First-principles data

We ran GGA-PBEsol on AlScYLaO6 [R3] (ε_biax = +1.6% in the (0001) plane) and found that its volume is 11.9 Å3/atom.

When Cr2Ti3C2N3 [I4mm] is calculated with PET-OMat-S (machine-learned potential), the volume is 9.5 Å3/atom.

We ran GGA-PBEsol on InPt2La2 [P4/mbm] (remark: doubtful) and found that its N(E) within ~0.2 eV of EF is 0.563 states/eV per atom.

We ran vdW-DF2 on AlIn4P3Sb2 [I-4m2] and found that its bulk elastic modulus is 40 GPa.

We ran GGA-PBEsol on TaNb2BiO10 [Cm] (at 8 GPa) and found that its unit cell dimension a is 7.566 angstrom, its unit-cell parameter b is 7.359 angstrom, its lattice constant c is 7.355 angstrom, its density ρ is 6.973 g/cc, its average nearest-neighbour interatomic distance is 1.914 angstrom and its Bi-site bond length averaged over the 6 nearest neighbours is 2.074 angstrom.

We ran MACE-MPA-0 (machine-learned potential) on Zr3SnPb2O9 [P4/mmm] and found that its softest optical mode frequency at q = 0 (negative if unstable) is -165.4 cm-1.

When RuIrScB2 [I-4m2] is calculated with GGA-PBEsol (remark: without LO-TO splitting), the ω_max(Γ) is 512 cm-1.

We ran MACE-MPA-0+D3(BJ) (machine-learned potential) on Zn2LaBiO6 [R-3] and found that its E_f is -1.93 eV atom⁻¹.

When ZrBi2Cu2O4SeS [Cmcm] is calculated with GGA-PBEsol (remark: doubtful), the orientationally averaged effective hole mass (harmonic average) is 0.686 m_e.

We ran r²SCAN on Al5IrTa2 [C2/m] and found that its density ρ is 9.083 g/cc, its average nearest-neighbour interatomic distance is 2.760 angstrom, its unit cell dimension a is 9.780 angstrom, its unit-cell parameter b is 5.613 angstrom, its lattice constant c is 5.521 angstrom and its angle β between the conventional lattice vectors a and c is 123.8 degrees.

When InIr4Ca2Ge3 [P-4m2] is calculated with HSE, the N(E) within ~0.2 eV of EF is 0.329 states/eV per atom.

When VCsCl6 [F-43m] is calculated with MS-B86bl, the calculated direct band gap is 1.358 eV.

We ran HSE on TiCuInCl6 [P312] (ε_biax = +0.75% in the (0001) plane) and found that its volume is 27.6 Å3/atom.

When AlB2N3 [P63/m] is calculated with r2SCAN+rVV10, the calculated direct band gap is 3.444 eV.

When Pt5Ta [P-62m] is calculated with r²SCAN, the density ρ is 20.56 g/cc, the average nearest-neighbour interatomic distance is 2.793 angstrom, the unit cell dimension a is 4.870 angstrom, the lattice constant c is 4.547 angstrom and the Ta-site bond length averaged over the 12 nearest neighbours is 2.805 angstrom.

We ran SCAN on IrRu [P-3m1] (ε_biax = -1% in the (0001) plane) and found that its volume is 13.3 Å3/atom.

When ScGe2SbTe5 [P3m1] is calculated with LDA, the orientationally averaged effective hole mass (harmonic average) is 0.202 m_e.

We ran r²SCAN on NaRbGeF6 [P312] and found that its average electron effective mass is 0.66 m_e.

We ran MACE-MPA-0 (machine-learned potential) on NbTaPbBaO6 [F-43m] (remark: without LO-TO splitting) and found that its ω_max(Γ) is 617 cm-1.

When SrCa2PbTe4 [P2/m] is calculated with WC (remark: doubtful), the average electron effective mass is 0.24 m_e.

Measurements on unstrained Pd2Si (P-62m) find a volume of 13.94 Å³/atom (diffraction). We ran HSE on Pd2Si [P-62m] (-0.75% uniaxial strain along [11-20]) and found that its volume is 14.0 Å3/atom.

When MoCr4Nb2Ta [Pmmm] is calculated with LAK, the N(E) within ~0.2 eV of EF is 0.630 states/eV per atom.

When CuCoBa2N [P4/mmm] (cell parameters taken from Ba2CoAuN) is calculated with MS0 (remark: doubtful), the net spin moment is 0.12 μB/atom.

When Mg3IrO6 [R-3] is calculated with AM05, the volume is 10.9 Å3/atom.